Formula & Space group & Method & Cell volume per atom [Å3/atom] & observed \\
\hline
C3 Mo1 N3 Nb2 Ta2 W1 & Cm, monoclinic & rev-vdW-DF2 & 10.5 & - \\
B2 Fe1 Ni1 & Amm2, orthorhombic & DFT (PBE) & 8.0 & - \\
As2 Ga3 P1 & Imm2, orthorhombic & GFN1-xTB (tight binding) & 23.5 & - \\
Au1 Sn2 & I4/mmm, tetragonal & DFT (PBEsol) & 22.9 & Au1 Sn2 (Pbca): volume 23.88 Å³/atom (diffraction) \\
Ni2GeSi & P21/m & DFT (PBEsol) & 12.5 & - \\
ordered PbZr$_{0.5}$Ti$_{0.5}$O$_{3}$ & P4mm, tetragonal & DFT (PBEsol) & 13.5 & - \\
In3 Mg1 & Pm-3m, cubic & PET-OMat-S (machine-learned potential) & 25.3 & - \\
In1 Pt1 Sn1 & Pmmn, orthorhombic & MACE-MPA-0 (machine-learned potential) & 22.8 & - \\
Zn5CdW2N8 & P1 & DFT (PBEsol) & 12.6 & - \\
beta-Si$_{3}$N$_{4}$ & - & DFT (PBEsol) & 10.5 & volume 10.39 Å³/atom (200 K, diffraction) \\
Pd1 S1 Se1 & Pca2$_{1}$, orthorhombic & DFT (PBEsol) & 19.9 & - \\
Zn4TeSSe2 & Pm & DFT-LDA & 21.9 & - \\
Zr$_{2}$AlC MAX phase & P6$_{3}$/mmc, hexagonal & PET-OMat-S (machine-learned potential) & 17.4 & - \\
Cr1 Li1 S1 Se1 & R3m, rhombohedral & vdW-DF-cx & 17.0 & - \\
Mo1 Se1 Te1 & C2/m, monoclinic & r2SCAN+D3(BJ) & 23.1 & - \\
ordered PdSe$_{0.75}$S$_{1.25}$ & R3, rhombohedral & DFT (PBE) & 18.7 & - \\
Cu3 Ni1 & Pmmm, orthorhombic & DFT (PBE) & 11.6 & - \\
Mo2 Ta1 W1 & Fm-3m, cubic & PET-OMat-S (machine-learned potential) & 16.4 & - \\
ordered In$_{0.5}$Al$_{0.5}$P & P3m1, trigonal & PET-MAD-S 1.6 (machine-learned potential) & 23.0 & - \\
ordered CaZn$_{0.5}$Cd$_{0.5}$O$_{2}$ & P-42m, tetragonal & vdW-DF2 & 16.9 & - \\
GaBNP & R3m & PET-OMAD-S+D3(BJ) (machine-learned potential) & 11.4 & - \\
ordered Al$_{0.5}$InGa$_{0.5}$O$_{3}$ & R3, rhombohedral & SevenNet-l3i5 (machine-learned potential) & 11.0 & - \\
ordered Sc$_{0.5}$In$_{0.375}$Al$_{0.125}$N & Cm, monoclinic & WC & 11.5 & - \\
B3 Ba3 F3 Mg1 O9 Zn2 & R3, rhombohedral & LDA+U & 12.8 & - \\
Ge1 Hf1 O4 & Cmmm, orthorhombic & DFT (PBE) & 11.3 & Ge1 Hf1 O4 (I41/a): volume 10.34 Å³/atom (diffraction) \\
CsRbGeF6 & F-43m & SevenNet-l3i5 (machine-learned potential) & 20.1 & - \\
Ge1 O6 Si2 & C2, monoclinic & SevenNet-0 (machine-learned potential) & 13.7 & - \\
TiNbGe4 & F222 & DFT (PBEsol) & 15.7 & - \\
Cr1 Mo2 O12 W1 & P4, tetragonal & DFT (PBEsol) & 13.2 & - \\
ordered Mg$_{0.5}$Zn$_{0.5}$O & R-3m, rhombohedral & r2SCAN meta-GGA & 9.5 & - \\
Ag2 Cd3 Ni2 Sn3 & Pm, monoclinic & MACE-MPA-0 (machine-learned potential) & 20.6 & - \\
ZrSn2S6 & C2/m & rev-vdW-DF2 & 23.1 & - \\